Calculations on Mg2ZrTi (P4mm) with WC yield a density of states within about 0.2 eV of the Fermi energy of 0.656 states/eV per atom and an average band velocity magnitude at E<sub>F</sub> of 3.374 10⁵ m/s.
Calculations on Mg3Hg2Te5 (R3m) with HSE06 yield a volume per atom of 34.4 Å³/atom.
With PBE0-1/3, we obtain for Ca2MgSe3 (P-3m1) a calculated bandgap of 4.41 eV.
Calculations on W<sub>2</sub>IrPt (P4/mmm) with TPSS (remark: doubtful: it includes the strain energy of another functional's geometry) yield an enthalpy of formation of -0.24 eV atom⁻¹.
With r2SCAN, we obtain for Ni2C (Pnnm) a ρ of 7.673 g/cm3, a mean nearest-neighbour (NN) spacing of 1.902 Å, an a of 4.107 Å, a lattice parameter b of 4.701 Å, a lattice parameter c of 2.901 Å and a Ni-site bond length averaged over the 3 nearest neighbours of 1.904 Å.
Calculations on rock salt gallium nitride (Fm-3m) (biaxially strained by -3% in the (111) plane) with LDA (remark: doubtful: the pseudopotential, basis or grid may have caused an error; without LO-TO splitting) yield a highest Γ-point phonon frequency of 382 cm⁻¹. As measured, unstrained GaN (F-43m) has a highest zone-centre phonon of 552 cm⁻¹.
Calculations on Ti<sub>2</sub>W (I4/mmm) with r2SCAN yield a C<sub>13</sub> of 112.3 GPa, a C<sub>33</sub> of 174.8 GPa, a C<sub>44</sub> of 25.67 GPa, an isotropic Poisson ratio (VRH) of 0.374, a polycrystalline longitudinal sound velocity of 4.630 km/s and a polycrystalline transverse sound velocity of 2.078 km/s.
Calculations on Sc<sub>3</sub>HfSn<sub>2</sub>C<sub>2</sub> (P3m1) with mBEEF yield a density of states within about 0.2 eV of the Fermi energy of 0.320 states/eV per atom.